Simulation summary

Measurements on unstrained PbSe0.5Te0.5 (alloy, Fm-3m) find a band gap of 0.3 eV (300 K, optical gap). Calculations on Pb2SeTe (P4/nmm) (+2.4% biaxial strain in the (001) plane) with HISS yield a calculated smallest direct gap of 1.029 eV and a mean in-plane stress, positive in tension of 2.679 GPa.
Calculations on Rb2ZrCl2I4 (C2/m) with DD-r2SCANH+SOC yield a calculated smallest direct gap of 4.037 eV.
With hybrid DFT (HSE06), we obtain for PbHgS2 (P-4m2) (at 1 gigapascals) a calculated smallest direct gap of 1.644 eV.
Calculations on Hg3TeS2 (C2) with hybrid DFT (HSE06) yield a calculated smallest direct gap of 2.251 eV.
With revM06, we obtain for ZnCsI3 (Cmc2_1) (at 6 gigapascals) a calculated smallest direct gap of 5.260 eV.
Calculations on 2H delafossite CuYO2 ((0001) biaxial strain, ε = -1%) with DD-PBE0 yield a calculated smallest direct gap of 4.496 eV.
With hybrid DFT (HSE06), we obtain for Zn3Be3S5Se (P3m1) ((0001) biaxial strain, ε = -1%) a calculated smallest direct gap of 3.278 eV.
With hybrid DFT (HSE06), we obtain for Ga4InAs2Sb3 (Imm2) (under biaxial strain of +2% in the (001) plane, other dimensions fixed) a calculated smallest direct gap of 0.226 eV, an energy relative to the unstrained cell of 8.728 meV/atom and a mean in-plane stress, positive in tension of 2.431 GPa.
In the lab, Ga3P2Sb (alloy, F-43m) shows a band gap of 1.7 eV (film, spectroscopic ellipsometry). Calculations on Ga3P2Sb (I-4m2) (at 1.5 gigapascals) with hybrid DFT (HSE06) yield a calculated smallest direct gap of 1.328 eV.
Calculations on NaLiAu2Pb2Te4 (P2) (-3% uniaxial strain along [100]) with TASK yield a calculated smallest direct gap of 2.287 eV.
With B3PW91, we obtain for BeCd2MgSSe3 (Pm) a calculated smallest direct gap of 2.452 eV.
With hybrid DFT (HSE06), we obtain for Cd5S4Se (R3m) (at 8 GPa) a calculated smallest direct gap of 1.920 eV.
Measurements on Ga2Te5 (I4/m) find a smallest direct gap of 1.36 eV (film, optical absorption corrected for scattering). Calculations on Ga2Te5 (I4/m) (+0.75% uniaxial strain along [100]) with DFT (r2SCAN) yield a calculated smallest direct gap of 1.378 eV.
Calculations on IrNaS2 (P6_3/mmc) with DFT (r2SCAN) yield a calculated smallest direct gap of 1.264 eV.
With DFT (PBEsol), we obtain for BaCaBi2O4I2 (Amm2) (+1% biaxial strain in the (001) plane) a calculated smallest direct gap of 3.119 eV.
When ZnO (P63mc) is measured, the band gap is 3.37 eV (powder, 10 K, photoluminescence). Calculations on ZnO (P3m1) with M08-HX yield a calculated smallest direct gap of 5.926 eV.